Simulation summary

1. FeCoPtPdNi8 (Pm): EAM (force field) S-wave velocity of the polycrystalline material 2.468 km/s, elastic Debye temperature θ_D 365.3 K
2. B2AlAsSb2 (P3m1), Bi_Sb (4-fold site), 1 in every 8 substituted: HSE06 hybrid DFT calculated largest energy gap near the Fermi level 1.196 eV, calculated energy gap between occupied and unoccupied states 1.196 eV
3. boron nitride (P-6m2): rev-vdW-DF2 volume per atom 8.9 Å³/atom [observed: BN (F-43m): volume 5.91 Å³/atom (diffraction)]
4. Ga3P2As (P3m1), (11-20) surface plane, 5.8-Å-thick slab: DFT-LDA (remark: doubtful: it includes the strain energy of another functional's geometry) γ_surf 0.99 J/m²
5. MoReS4, V_Mo^{0} in a sheet, supercell size: 36 atoms, reference: pure elements: PW91 formation energy E_f 2.19 eV
6. TaVN2 (Imm2), (100) surface plane, 4.3-Å-thick slab: DFT (PBE) γ_surf 3.08 J/m²
7. Co (Fm-3m), (110) surface, 10.0 Å film: DFT (PBE) density of electronic states g(E) within roughly 0.2 eV on either side of the Fermi level 1.159 states/eV per atom, near-E_F spin polarization -75.94 %, largest atomic spin magnetic moment 1.835 μ_B
8. AuInSe2 (R3m): PBE+D3(BJ) density of electronic states g(E) within roughly 0.2 eV on either side of the Fermi level 0.215 states/eV per atom, average electron speed at the Fermi level 3.480 10⁵ m/s